Calculated properties

SrBi (space group P63/mmc)
functional: r²SCAN
atomic volume: 39.5 A^3/atom

Cd2SeCl2 (space group P-3m1)
functional: r2SCAN+D4
atomic volume: 24.2 A^3/atom

Ag2O3 (space group Fdd2)
functional: r²SCAN
atomic volume: 12.5 A^3/atom
experiment: volume 12.36 Å³/atom (diffraction)

NaNbTeS (space group P63mc)
functional: r²SCAN
atomic volume: 21.4 A^3/atom

L12 HfAl3 (space group Pm-3m)
functional: r²SCAN
atomic volume: 16.8 A^3/atom

LiBH4 (space group P3m1)
functional: PBE
atomic volume: 13.0 A^3/atom

VO2F (space group P1)
functional: r²SCAN
atomic volume: 12.4 A^3/atom

NaIr2Si2 (space group I4/mmm)
functional: PBEsol
atomic volume: 16.1 A^3/atom

BaPdP (space group P63/mmc)
functional: r²SCAN
atomic volume: 24.4 A^3/atom

NbI4Br (space group Pmmn)
functional: r2SCAN+rVV10
atomic volume: 44.0 A^3/atom

MoSe2 (space group P31m)
functional: r2SCAN+rVV10
atomic volume: 21.2 A^3/atom

V3Si2 (space group P4/mbm)
functional: PBEsol
atomic volume: 12.8 A^3/atom

SrTa2N4 (space group P2/c)
functional: r2SCAN+rVV10
atomic volume: 14.6 A^3/atom

Cs2Mg4In2P3 (space group I4/mmm)
functional: r2SCAN+rVV10
atomic volume: 29.6 A^3/atom

La3BiO6 (space group P-3m1)
functional: HSE06
atomic volume: 16.0 A^3/atom

Sr4SnS5 (space group I4)
functional: HSE06
atomic volume: 27.1 A^3/atom

Ti2SnO6 (space group C2/c)
functional: r²SCAN
atomic volume: 11.1 A^3/atom

Na5Li4Ca3O4 (space group P-3m1)
functional: r²SCAN
atomic volume: 19.2 A^3/atom

LaCo2SiB (space group I4mm)
functional: r²SCAN
atomic volume: 14.9 A^3/atom

CsCaAlTe3 (space group Cmcm)
functional: r2SCAN+rVV10
atomic volume: 37.3 A^3/atom

o-SiP2 (space group Pnma)
functional: r2SCAN+rVV10
atomic volume: 20.6 A^3/atom
experiment: SiP2 (Pa-3): volume 15.28 Å³/atom (diffraction)

SrICl3 (space group R3m)
functional: r2SCAN+rVV10
atomic volume: 36.9 A^3/atom

PbGe2S3 (space group Cmc21)
functional: vdW-DF3-opt2
atomic volume: 22.8 A^3/atom

PbS (space group Immm)
functional: r²SCAN
atomic volume: 28.5 A^3/atom
experiment: PbS (Fm-3m): volume 25.86 Å³/atom (120 K, diffraction)